Computed values

α-UO3 (P-3m1, No. 164)
functional: MACE-MPA-0+D3(BJ) (machine-learned potential)
volume per atom: 13 Å³ per atom
measured: UO3 (Pm-3m): volume = 18.06 Å³/atom (diffraction)

GaScO3 (R3c, No. 161)
functional: WC
volume per atom: 11 Å³ per atom

Ba5AgZn4 (P4/mmm)
functional: PET-OMat-S (machine-learned potential)
volume per atom: 35 Å³ per atom

Ag5Sn (Cmmm, No. 65)
functional: vdW-DF2
remark: doubtful: it relaxed to a cell whose proportions differ from the given one's by over 8%
volume per atom: 22 Å³ per atom

Mg4ZnS4Te (Cm)
functional: GGA-PBEsol
volume per atom: 24 Å³ per atom

gamma-H4NBr (P4/nmm)
functional: HSE06+D3
volume per atom: 11 Å³ per atom
measured: volume = 11.70 Å³/atom (diffraction)

NiCu5Al4 (Cm)
functional: GGA-PBEsol
volume per atom: 13 Å³ per atom

HfZrTa2Si2 (I4mm, No. 107)
functional: BEEF-vdW
volume per atom: 18 Å³ per atom

ordered Mg0.4Zn0.6Te (I-4m2, No. 119)
functional: GGA-PBEsol
volume per atom: 30 Å³ per atom

Hg3S2Te (Cc, No. 9)
functional: Stillinger-Weber (force field)
volume per atom: 28 Å³ per atom

Sc6Zn5Si (Cmmm, No. 65)
functional: HISS
volume per atom: 18 Å³ per atom

NaLi2Ca6N3Se3 (C2/m, No. 12)
functional: PET-OMAD-S (machine-learned potential)
volume per atom: 19 Å³ per atom